Simulation summary

With r2SCAN+U, we obtain for CrO5SiZn (space group P-1, #2) an electron mass 5° off the c-axis of 1.2 m₀, an electron effective mass me* at 27° to [111] of 1.4 m₀ and an electron effective mass me* at 2° to [1−10] of 22 m₀.
Calculations on LaN4TaTh (space group I4mm, #107) with r2SCAN meta-GGA yield a V/N of 14.7 Å³/atom.
With r2SCAN meta-GGA, we obtain for VIr (space group Cmcm) a smallest vanadium–vanadium separation d_min of 2.47 angstrom and a first-neighbor distance r(V–Ir) of 2.54 angstrom.
With HSE06 hybrid DFT, we obtain for Cs3GaTe3 (space group C2/m, #12) a calculated minimum direct band gap of 2.51 eV, a calculated Eg (with SOC) of 2.31 eV and a calculated direct gap Eg,dir with spin-orbit coupling included of 2.40 eV.
Calculations on Ag5MgPd6 (space group Cmmm, #65) with r2SCAN meta-GGA yield a reflectivity at 450 nm of 50 %, a reflectivity at 550 nm of 56 %, a reflectivity at 633 nm of 57 % and a reflectivity at 650 nm of 57 %.
Calculations on SrGa2 (space group Imma) with r2SCAN meta-GGA yield an Im ε_inter at ħω = 0.5 eV of 25, an Im ε_inter at ħω = 0.75 eV of 24, an Im ε_inter at ħω = 1 eV of 23, an Im ε_inter at ħω = 1.25 eV of 25, an Im ε_inter at ħω = 1.5 eV of 28 and an Im ε_inter at ħω = 2 eV of 26.
With r2SCAN meta-GGA, we obtain for IrLaPt (space group Imma, #74) a reflectivity at 450 nm of 52 %, a reflectivity at 550 nm of 59 %, a reflectivity at 633 nm of 64 % and a reflectivity at 650 nm of 65 %.
With r2SCAN meta-GGA, we obtain for Co8Ga3GeTi4 (space group R-3m, #166) (remark: metallic, and in good metals electrons carry most of the heat) a bulk/shear modulus ratio of 1.85, a vl of 6.26 km s⁻¹, a vt of 3.50 km s⁻¹, a mean acoustic wave velocity of 3.90 km s⁻¹, a Debye temperature θD of 504 K and a minimum lattice thermal conductivity of 1.4 W m⁻¹ K⁻¹.
With r2SCAN meta-GGA, we obtain for LaNi2P2Zr (space group P-3m1, #164) a V/N of 16.9 Å³/atom.
Calculations on PdAu2Sn6 (space group C2/m) with r2SCAN meta-GGA yield an average net Bader charge per Pd atom of -0.74 e, an average net Bader charge per Au atom of -0.86 e and an average net Bader charge per Sn atom of 0.41 e.
With r2SCAN meta-GGA, we obtain for Ge2IrRuY (space group I-4m2, #119) a compression modulus of 157 GPa.
In the lab, RbH (Fm-3m) shows a density of 2.6 g/cm³ (cubic, 298 K) and a bulk modulus of 10 GPa (powder, high-pressure X-ray diffraction). Calculations on rock-salt RbH (space group Fm-3m) with r2SCAN+rVV10 yield a modulus of elasticity in shear of 9.0 GPa, an E of 21.8 GPa, a Poisson's ratio of 0.22, a ρ of 2.73 g cm⁻³, a bulk modulus −V(∂P/∂V) of 12.8 GPa and an A^U of 0.64.
Calculations on AgBr4KNa2 (space group Cmcm, #63) with r2SCAN + spin-orbit coupling yield a valence-band spin splitting of 0.00 meV, a linear spin-splitting coefficient for holes of 0.00 eV Å, a conduction-band spin splitting of 0.00 meV and a spin-splitting parameter α of the conduction band of 0.00 eV Å.
Calculations on GeScTe4 (space group Cmc2_1, #36) with r2SCAN+rVV10 yield a ρλ along the worst axis of 211 ×10⁻¹⁶ Ω m².
With r2SCAN meta-GGA, we obtain for AlHfNSc2 (space group P4/mmm, #123) an Im ε_inter at ħω = 0.5 eV of 2.5, an Im ε_inter at ħω = 0.75 eV of 2.0, an Im ε_inter at ħω = 1 eV of 6.2, an Im ε_inter at ħω = 1.25 eV of 9.8, an Im ε_inter at ħω = 1.5 eV of 10 and an Im ε_inter at ħω = 2 eV of 22.
Calculations on Ga2Pt4Y3 (space group C2/m, #12) with r2SCAN meta-GGA yield a V/N of 19.9 Å³/atom.
With r2SCAN meta-GGA, we obtain for Nowotny chimney-ladder Si7Tc4 a first-neighbor distance r(Tc–Si) of 2.40 angstrom.
Calculations on Sr2AuZn7 (space group P-4m2) with r2SCAN meta-GGA yield an ωp of 5.35 eV, an rms electron group velocity at EF of 6.73 ×10⁵ m/s, a bulk resistivity × electron mean free path of 12.5 ×10⁻¹⁶ Ω m², a lowest plasma frequency ωp of 4.47 eV, an ωp,max of 5.73 eV and a best-axis ρλ of 10.6 ×10⁻¹⁶ Ω m².
With r2SCAN meta-GGA, we obtain for TmMgIn (space group P-62m) a stiffness matrix element C11 of 112 GPa, a stiffness matrix element C12 of 27.9 GPa, a stiffness matrix element C13 of 38.4 GPa, a stiffness matrix element C33 of 114 GPa and a stiffness matrix element C44 of 57.7 GPa.
With r2SCAN+rVV10, we obtain for Bi8Pt3Sr4 (space group P-4m2, #115) a Sr 4d PDOS at EF (states/eV/Sr atom) of 0.39, a Pt 5d PDOS at EF (states/eV/Pt atom) of 0.39, a Bi 6s PDOS at EF (states/eV/Bi atom) of 0.022 and a Bi 6p PDOS at EF (states/eV/Bi atom) of 0.60.
With r2SCAN meta-GGA, we obtain for HgPPt5 (space group P4/mmm, #123) an ωp of 4.40 eV, an rms electron group velocity at EF of 5.42 ×10⁵ m/s, a bulk resistivity × electron mean free path of 15.7 ×10⁻¹⁶ Ω m², a lowest plasma frequency ωp of 3.95 eV, an ωp,max of 4.60 eV and a best-axis ρλ of 15.0 ×10⁻¹⁶ Ω m².
With r2SCAN meta-GGA, we obtain for GeHfTa (space group Pnma, #62) a V/N of 18.1 Å³/atom.
With r2SCAN meta-GGA, we obtain for CuPd8Te2 (space group Immm, #71) an average net Bader charge per Pd atom of -0.12 e, an average net Bader charge per Cu atom of 0.27 e and an average net Bader charge per Te atom of 0.35 e.
With HSE06 hybrid DFT, we obtain for Cs2KO7RbV2 (space group C2/m, #12) a calculated minimum direct band gap of 5.24 eV and a calculated Eg (with SOC) of 5.07 eV.